{"formula": "KAuCl2", "sg": "Amm2", "xc": "PBEsol", "heat of formation [eV atom⁻¹]": -0.83}
{"formula": "GeO8Si3", "sg": "Cmmm", "xc": "r²SCAN", "harmonic mean of the directional hole effective masses [m_e]": 1.317}
{"formula": "Al2AsGaSb2", "sg": "P3m1", "xc": "AM05", "harmonic mean of the directional hole effective masses [m_e]": 0.127}
{"formula": "As4BGaIn2", "sg": "Cm", "case": "at 4 GPa", "xc": "PBE", "mean atomic volume [Å³/atom]": 22.5}
{"formula": "AsKPb", "sg": "P4_2/mmc", "xc": "r²SCAN", "density of states N(E) averaged over approximately EF ± 0.2 eV [states/eV per atom]": 0.527}
{"formula": "tetragonal O3W", "sg": "P4/ncc", "case": "at 8 GPa", "xc": "r²SCAN", "remark": "without LO-TO splitting", "highest-frequency Γ mode without LO–TO splitting [cm-1]": 1110}
{"formula": "Ge9C", "sg": "Cm", "xc": "WC", "remark": "doubtful: it includes the strain energy of another functional's geometry", "heat of formation [eV atom⁻¹]": 0.21}
{"formula": "MoN", "sg": "P63mc", "xc": "PBE", "mean atomic volume [Å³/atom]": 11.9}
{"formula": "cubic BaO3Zr", "case": "(001) plane strained biaxially by +1.5%, remaining dimensions unchanged", "xc": "LDA", "E(ε) − E(0) [meV/atom]": 7.924, "mean biaxial stress (tension positive) [GPa]": 5.972}
{"formula": "CoNiPt2", "sg": "Cmmm", "xc": "PBE", "net spin moment [μB/atom]": 0.87}
{"formula": "O8Si3Ti", "sg": "Immm", "case": "at the lattice parameters of SnSi3O8", "xc": "PBEsol", "theoretical energy band gap [eV]": 1.52}
{"formula": "AlGaIn2S6", "sg": "R3", "xc": "PBEsol", "harmonic mean of the directional hole effective masses [m_e]": 0.644}
{"formula": "Al2AsGa6P7", "sg": "P3m1", "xc": "WC", "CBM effective mass [m_e]": 0.29}
{"formula": "L10 PtPd", "sg": "P4/mmm", "case": "-1.5% biaxial strain in the (001) plane", "xc": "revTPSS", "mean atomic volume [Å³/atom]": 14.6}
{"formula": "CrF7Hf", "sg": "P2_1", "xc": "PBE+U", "mean atomic volume [Å³/atom]": 14.8}
{"formula": "Ge2TaTi", "sg": "Cmmm", "xc": "SCAN", "density of states N(E) averaged over approximately EF ± 0.2 eV [states/eV per atom]": 0.467, "Fermi velocity averaged over the Fermi surface [10⁵ m/s]": 4.839}
{"formula": "C5Ta2Ti2V", "sg": "R-3m", "xc": "PBEsol", "mean atomic volume [Å³/atom]": 10.1}
{"formula": "Ag2PdSn", "sg": "Pm", "case": "biaxially strained by +2% in the (001) plane", "xc": "PBE", "lattice parameter along the a axis [Å]": 5.325, "lattice parameter b [Å]": 4.843, "c lattice constant [Å]": 5.768, "theoretical density [g/cm^3]": 9.842, "avg. NN distance rNN [Å]": 2.853, "minimum distance from Pd to its nearest neighbors [Å]": 2.808}
{"formula": "FeMnO6P2", "sg": "R3", "case": "biaxially strained by -1% in the (0001) plane", "xc": "PBE", "highest spin magnetic moment among all atomic sites [μ_B]": 3.900, "E(ε) − E(0) [meV/atom]": 0.923, "mean biaxial stress (tension positive) [GPa]": -0.954}
{"formula": "Bi2TiAlO6", "sg": "P4/mmm", "case": "at 6 GPa", "xc": "r²SCAN", "lattice parameter along the a axis [Å]": 3.830, "c lattice constant [Å]": 7.625, "theoretical density [g/cm^3]": 8.741, "avg. NN distance rNN [Å]": 2.037, "minimum distance from Al to its nearest neighbors [Å]": 1.850, "longest Al–X distance (X = first-shell neighbor) [Å]": 1.915}
{"formula": "AgCl2Na", "sg": "R-3m", "xc": "HSE06@PBE", "theoretical minimum vertical band gap [eV]": 4.165}
{"formula": "rock salt CMo", "case": "at 10 GPa", "xc": "PBE", "mean atomic volume [Å³/atom]": 10.1}
{"formula": "PbSb2O6-type CaO6Sb2", "case": "biaxially strained by +0.8% in the (10-10) plane", "xc": "PBEsol", "CBM effective mass [m_e]": 0.39}
{"formula": "CoSe", "sg": "P6_3/mmc", "xc": "PBE", "remark": "doubtful", "highest spin magnetic moment among all atomic sites [μ_B]": 0.179}
{"formula": "HfSi3C3Sn", "sg": "P3m1", "xc": "PET-MAD-S 1.6 (machine-learned potential)", "remark": "doubtful: it includes the strain energy of another functional's geometry", "heat of formation [eV atom⁻¹]": 0.18}
{"formula": "Cr3Hf3N8Nb2", "sg": "Pm", "case": "biaxially strained by +3% in the (100) plane", "xc": "PBEsol", "density of states N(E) averaged over approximately EF ± 0.4 eV [states/eV per atom]": 0.377, "near-EF spin polarization [%]": -1.04, "highest spin magnetic moment among all atomic sites [μ_B]": 2.005, "E(ε) − E(0) [meV/atom]": 29.56, "mean biaxial stress (tension positive) [GPa]": 14.58}
{"formula": "O2Ti", "sg": "Pnma", "case": "biaxially strained by +1.5% in the (010) plane", "expt.": "unstrained O2Ti (P42/mnm): volume = 10.38 Å³/atom (diffraction)", "xc": "Buckingham (force field)", "remark": "doubtful: it relaxed to a cell whose proportions differ from the given one's by over 8%", "mean atomic volume [Å³/atom]": 17.6}
{"formula": "GaInO3", "sg": "R3c", "xc": "PBEsol", "lattice parameter along the a axis [Å]": 5.267, "c lattice constant [Å]": 13.81, "theoretical density [g/cm^3]": 6.984, "avg. NN distance rNN [Å]": 1.979, "minimum distance from O to its nearest neighbors [Å]": 1.945, "longest O–X distance (X = first-shell neighbor) [Å]": 2.252}
{"formula": "GeSb2SeTe3", "case": "isolated sheet, biaxial strain ε∥ = +1%", "xc": "PBEsol", "remark": "doubtful", "CBM depth below vacuum [eV]": 4.68}
{"formula": "rock salt IK", "case": "-1% axial strain in the [110] direction", "expt.": "unstrained IK (Fm-3m): electronic permittivity = 2.62 (square of refractive index); unstrained IK (cubic, Fm-3m): refractive index = 1.667 (at 589 nm)", "xc": "PBEsol", "lowest Γ-point phonon frequency excluding acoustic modes (imaginary reported as negative) [cm-1]": 98.58, "mean high-frequency relative permittivity": 2.954, "directionally averaged long-wavelength refractive index": 1.719}
{"formula": "Li2FeNiO4", "sg": "I-4m2", "case": "+1.6% biaxial strain in the (110) plane", "xc": "PBEsol", "ε⊥ (normal to the (110) plane) [%]": -0.818}
{"formula": "AlGa3In2N6", "sg": "Pm", "case": "biaxially strained by +0.75% in the (001) plane", "xc": "PET-OMat-S (machine-learned potential)", "mean atomic volume [Å³/atom]": 13.1}